DFT results

1. Ca2Pd3 in Immm: r2SCAN ρ(300 K) 10.8 uOhm cm
2. MgZn₃Se₂Te₂ in P3m1, at 2 GPa: HSE06 minimum optical phonon frequency ω_min at the Γ point (imaginary modes negative) 29.03 cm-1
3. CdSn3Te4 in P4/mmm: r2SCAN D(E) averaged from about 0.2 eV below to about 0.2 eV above EF 0.152 states/eV per atom
4. CsCl-type CoZr: AM05 (remark: not the ground state) magnetic moment per atom 0.16 μB per atom
5. Cd₂Al in P6̄2m, in the unit cell of Ag₂Al: optB88-vdW (remark: doubtful) D(E) averaged from about 0.2 eV below to about 0.2 eV above EF 0.434 states/eV per atom
6. NaRuF6 in R-3: SevenNet-l3i5 (machine-learned potential) (remark: doubtful: it relaxed to a cell whose proportions differ from the given one's by over 8%) K0 4 GPa
7. Ni₃Sn in I4/mmm: PET-OMat-S (machine-learned potential) V/N 12.9 A^3/atom [experiment: Ni3Sn (Fm-3m): volume 13.37 Å³/atom (diffraction)]
8. Sc₂SnP in Cmcm, in the unit cell of Sc₂GaP: mBEEF computed energy gap 0.00 eV
9. KNaAl₂Po₃Te in C2: LDA hole effective mass mh* harmonically averaged over directions 0.428 m₀, ΔH_mix relative to Na₂Al₂Po₃Te (Fmm2) and K₂Al₂Po₃Te (Fmm2) 2.924 meV per atom
10. PtNi3O6 in R3, +2% biaxial strain in the (0001) plane: HSE06 computed minimum vertical band gap 1.992 eV, largest local magnetic moment (spin contribution) 1.729 μ_B, energy difference ΔE with respect to the unstrained lattice 9.035 meV per atom, mean in-plane stress σ∥ (positive = tensile) 7.331 GPa
11. KRuF6 in R-3: LDA (remark: doubtful) CBM effective mass 6.97 m₀
12. Cd2SnSiBi4 in I-42m: PBEsol V/N 35.2 A^3/atom
13. BaSrPb₄Te₆ in C2/m, uniaxial strain ε = -1.2% along [010]: r2SCAN V/N 36.8 A^3/atom
14. HfV₃S₃Se₅ in P3m1, in the unit cell of HfSn₃S₃Se₅: HSE06+D3(BJ) D(E) averaged from about 0.4 eV below to about 0.4 eV above EF 0.308 states/eV per atom, spin polarization near the Fermi level 71.47 %, largest local magnetic moment (spin contribution) 1.776 μ_B
15. Ga₂O₃ in Pbcn: DD-r²SCANH computed energy gap 5.35 eV [experiment: Ga2O3 (beta, monoclinic, C2/m): band gap 4.6 eV (powder, 300 K, diffuse reflectance)]
16. MnCo in Pm-3m, +1.2% biaxial strain in the (110) plane: MEAM (force field) energy difference ΔE with respect to the unstrained lattice 2.686 meV per atom, mean in-plane stress σ∥ (positive = tensile) 3.075 GPa